formula, space group, system, functional, remark, mean atomic volume [A^3/atom], expt.
Zintl phase sodium thallide, -, +1% (110) biaxial strain, PBE+D4, -, 27.8, unstrained NaTl (Fd-3m): volume = 25.97 Å³/atom (diffraction)
Nb₂Hf₃O₁₀, "I4/mmm, No. 139", -, MACE-MPA-0 (machine-learned potential), -, 10.8, -
CsCl-type MgRh, Pm-3m, -, AM05, -, 14.7, volume = 14.88 Å³/atom (diffraction)
InGa5P6, Cm, -, r2SCAN+D3(BJ)-ATM, -, 20.9, -
antiperovskite AlFe₃C, -, -, PET-OMat-S (machine-learned potential), -, 10.4, -
SiP₂O₇ (silicon diphosphate), "P6₃/m, No. 176", +3% (0001) biaxial strain, GGA-PBEsol, -, 12.3, unstrained SiP2O7 (P21/c): volume = 11.01 Å³/atom (diffraction)
CdCl2-type NiCl2, R-3m, -1.5% biaxial strain in the (0001) plane, MACE-MPA-0+D3(BJ) (machine-learned potential), -, 20.3, unstrained NiCl2 (R-3m): volume = 20.31 Å³/atom (diffraction)
BaSrHf2O6, P4/mmm, +1% uniaxial strain along [010], r²SCAN, -, 14.3, -
Ti₂NbHfO₈, "P422, No. 89", -2.4% (100) biaxial strain, GGA-PBEsol, "doubtful: the cells may differ in a second way, such as a distortion that only some of them made, so their differences needn't come from the stated change", 9.8, -
Na₃Cl₂F, "I4/mmm, No. 139", -, MS2, -, 19.2, -
PdAu₄Ag, "P6̄m2, No. 187", pressurized to 6 GPa, EAM (force field), -, 16.3, -
HgMgSe₁₀, "C2/m, No. 12", -, PBE+D3(BJ), -, 24.8, -